Q: What does rev-vdW-DF2 give for HfSTe (No. 39) (shear strain of +6.75% between the [001] and [010] directions)?
A: The density of electronic states g(E) within roughly 0.2 eV on either side of the Fermi level is 0.252 states/eV per atom, the total energy per atom referenced to zero strain is 14.03 meV per atom and the shearing stress is 2.426 GPa.

Q: What does DFT-PBEsol give for V2WFe2 (No. 166)?
A: The C13 is 151.3 GPa, the C33 is 363.3 GPa, the C44 is 107.8 GPa, the highest spin magnetic moment among all atomic sites is 1.694 Bohr magnetons, the Poisson's ratio (Voigt–Reuss–Hill average) is 0.289 and the v_L (polycrystal) is 5.974 km s⁻¹.

Q: What does HSE06+D3(BJ) give for C7H5F2NO (P21)?
A: The calculated bandgap energy is 4.9 eV.

Q: What does DFT-HSE06 give for MgCo2AsP (No. 42) (Fmm2 ordering)?
A: The magnetic moment is 0.3 μ_B/atom.

Task: estimate the MACE-MPA-0 (machine-learned potential) result for MgSc2N (No. 194) ((0001) in-plane biaxial strain of +1.5%).
Answer: total energy per atom referenced to zero strain 4.840 meV per atom and mean in-plane stress (negative in compression) 2.814 GPa

Q: What does DFT-HSE06 give for SrPbO3 (Imma)?
A: The calculated direct band gap is 1.065 eV.
Measurements on SrPbO3 (Pnma) find a band gap of 1.76 eV (optical).

Q: What does DFT-HSE06 give for V2W4C3N3 (No. 156)?
A: The ΔE_f is -0.4 eV atom⁻¹.

Task: estimate the DFT-HSE06 result for La4Pt2Pd2As3P (No. 5) ((001) in-plane biaxial strain of -2%).
Answer: calculated bandgap energy 0.0 eV

Q: What does AM05 give for Cu2RhAl3 (No. 123)?
A: The mean atomic volume is 13 Å^3/atom.

Q: What does MACE-MPA-0 (machine-learned potential) give for Ga4SbAs3 (No. 8)?
A: The ΔE_f is -0.3 eV atom⁻¹.

Q: What does PBEsol+D3 give for In2Te3 (No. 36) ((001) in-plane biaxial strain of +0.5%)?
A: The calculated direct band gap is 0.410 eV.
In experiments on unstrained In2Te3 (F-43m), the smallest direct gap is 1.14 eV (298 K).

Task: estimate the SG4 result for Sc2GeO5 (C2/c) (+2% uniaxial strain along [010], other dimensions held).
Answer: conduction-band effective mass 0.81 mₑ

Task: estimate the DD-RSH-CAM result for Gd2CN2O2 (No. 164) (+1.5% (0001) biaxial strain, out-of-plane dimension fixed).
Answer: highest spin magnetic moment among all atomic sites 6.988 Bohr magnetons

Task: estimate the GAM result for RuCo5Cu2 (No. 187).
Answer: magnetic moment 1.2 μ_B/atom

Q: What does DFT-PBEsol give for Sn3CGe2 (P-4m2) (+0.75% uniaxial strain along [001])?
A: The mean atomic volume is 24 Å^3/atom.

Q: What does DFT-r2SCAN give for ScC3O6H3 (No. 160)?
A: The conduction-band effective mass is 1.20 mₑ.

Task: estimate the DFT-PBEsol result for MoCr2AlC2 (No. 194).
Answer: mean atomic volume 11 Å^3/atom

Q: What does DFT-r2SCAN give for Ti2NbVO8 (No. 10)?
A: The magnetic moment is 0.2 μ_B/atom.

Q: What does DFT-r2SCAN give for Bi2O3 (P-421c)?
A: The mean atomic volume is 17 Å^3/atom.
In experiments on Bi2O3 (P-421c), the volume is 16.88 Å³/atom (diffraction).

Q: What does PET-OMAD-S (machine-learned potential) give for La2Pd3CuAl4 (P-4m2)?
A: The bulk modulus B_0 is 94 GPa.

Task: estimate the PET-OMat-S (machine-learned potential) result for FePd4Co4 (No. 12) (remark: without LO-TO splitting).
Answer: highest-frequency Γ mode without LO–TO splitting 236 cm^-1

Task: estimate the DFT-HSE06 result for HfNi4Zn2Ge (P4/mmm).
Answer: mean atomic volume 13 Å^3/atom

Task: estimate the PET-OMAD-S (machine-learned potential) result for Zn7STe6 (No. 166).
Answer: ΔE_f -0.2 eV atom⁻¹

Task: estimate the MACE-MPA-0 (machine-learned potential) result for CsScCdCl6 (No. 149) (remark: without LO-TO splitting).
Answer: highest-frequency Γ mode without LO–TO splitting 296 cm^-1

Task: estimate the DFT-PBEsol result for Ta2MoCo6Al3 (P4/mmm).
Answer: density ρ 10.08 g/cm³, mean distance to the closest neighbouring atom 2.488 Å, cell parameter a 2.745 Å, lattice constant c 19.52 Å and avg. NN distance at the Ta site (8 neighbors) 2.640 Å

Task: estimate the DFT-HSE06 result for Cs2NaVClF5 (No. 107) (spins antiparallel between neighbouring (110) planes).
Answer: magnetic moment 0.0 μ_B/atom

Task: estimate the DFT-PBEsol result for MgCd2Zn3Te6 (No. 8) ((010) in-plane biaxial strain of -2.25%).
Answer: direction-averaged hole mass m_h (harmonic mean) 0.222 mₑ, total energy per atom referenced to zero strain 7.778 meV per atom and mean in-plane stress (negative in compression) -1.718 GPa

Task: estimate the PET-OMAD-S (machine-learned potential) result for ZnInGaSe3Te (P1).
Answer: mean atomic volume 27 Å^3/atom

Q: What does DFT-HSE06 give for Y2NbVO8 (I-4m2)?
A: The calculated bandgap energy is 5.0 eV.

Task: estimate the DFT-HSE06 result for LiZrPdIn (No. 129).
Answer: density of electronic states g(E) within roughly 0.2 eV on either side of the Fermi level 0.215 states/eV per atom

Task: estimate the BLYP result for TaZnAl2 (No. 139).
Answer: density of electronic states g(E) within roughly 0.2 eV on either side of the Fermi level 0.435 states/eV per atom, average v_F 4.558 10⁵ m/s, arithmetic mean of the Voigt and Reuss shear moduli 73.61 GPa, Young's modulus E in the Hill approximation 181.9 GPa, C11 182.5 GPa and C12 109.7 GPa

Q: What does MVS give for ZrW2CrC4 (No. 160)?
A: The density of electronic states g(E) within roughly 0.2 eV on either side of the Fermi level is 0.372 states/eV per atom, the near-E_F spin polarization is 1.99 % and the highest spin magnetic moment among all atomic sites is 2.482 Bohr magnetons.